Calculated properties

Q: What does r2SCAN give for the random-alloy phase of Al₁₋ₓPtₓ (x = 0.746) (Fm3̄m, no. 225)?
A: The V/N is 15.0 A^3/atom.

Q: What does r2SCAN give for the random-alloy phase of LaₓBi₁₋ₓVO₄ (x = 0.625) (I4₁/amd, no. 141)?
A: The V/N is 14.9 A^3/atom.

Q: What does r2SCAN give for the random-alloy phase of (VₓNb₁₋ₓ)₂O₅ (x = 0.625) (C2/c, no. 15)?
A: The V/N is 10.9 A^3/atom.

Task: estimate the r²SCAN+rVV10 result for the random-alloy phase of PbₓSc₁₋ₓSe (x = 0.233) (Imm2, no. 44) (remark: The cell didn't keep the structure that is given, since its atoms moved up to 3.8 Å from their sites and it was strained by 18%, so its values are those of a distorted form).
Answer: V/N 24.5 A^3/atom

Task: estimate the r²SCAN+rVV10 result for MgGa₂S₄ (R3̄m, no. 166).
Answer: V/N 20.6 A^3/atom
As measured, MgGa2S4 (C2/c) has a volume of 20.81 Å³/atom (diffraction).

Task: estimate the r2SCAN result for a random alloy of Gd1.5Dy0.5O3 (Ia-3).
Answer: V/N 15.5 A^3/atom

Q: What does r2SCAN give for ZrFeSi (Pnma, no. 62)?
A: The V/N is 15.4 A^3/atom.

Q: What does r²SCAN+rVV10 give for ScTeI (Pmmn, no. 59)?
A: The V/N is 33.6 A^3/atom.

Task: estimate the r²SCAN+U result for a random alloy of V0.5Mn0.5O2 (P42/mnm).
Answer: V/N 9.5 A^3/atom

Q: What does r2SCAN give for the random-alloy phase of LaInₓSc₁₋ₓO₃ (x = 0.75) (Pnma, no. 62)?
A: The V/N is 13.9 A^3/atom.

Q: What does r²SCAN+rVV10 give for Ge3As2P (C2/m)?
A: The V/N is 22.8 A^3/atom.

Task: estimate the r2SCAN result for Sr₂NiO₄ (Fd3̄m, no. 227).
Answer: V/N 15.2 A^3/atom

Task: estimate the r2SCAN result for the random-alloy phase of SrₓBa₁₋ₓTiO₃ (x = 0.238) (Pm3̄m, no. 221) (remark: The cell didn't keep the structure that is given, since the atoms of one kind of site moved 0.12 Å together, so its values are those of a distorted form).
Answer: V/N 12.8 A^3/atom

Q: What does r²SCAN+U give for NiNb₂O₆ (P4₂/mnm, no. 136)?
A: The V/N is 11.3 A^3/atom.
Experimentally, NiNb2O6 (Pbcn) has a volume of 11.09 Å³/atom (diffraction).

Q: What does r2SCAN give for the random-alloy phase of YₓNi₁₋ₓN (x = 0.933) (Fm3̄m, no. 225)?
A: The V/N is 14.4 A^3/atom.

Q: What does r²SCAN+rVV10 give for CrTiTe₄ (C2/m, no. 12)?
A: The V/N is 26.8 A^3/atom.